- Cs₃Cu₂I₅ (cesium copper iodide) (space group Pnma): RPBE (remark: it relaxed far from the starting structure) theoretical least direct gap 2.28 eV [experiment: optical gap = 4.25 eV (as the lowest-energy peak, at 10 K, by photoluminescence excitation spectroscopy, on a single crystal)]
- TlHgCl₃ (thallium mercury chloride) (space group Pnma): PBE0 volume 31.4 Å³ per atom
- CsYZnSe₃ (cesium yttrium zinc selenide) (space group Cmcm): PBE formation energy -1.44 eV per atom
- B2 caesium auride: MS2 theoretical least direct gap 1.51 eV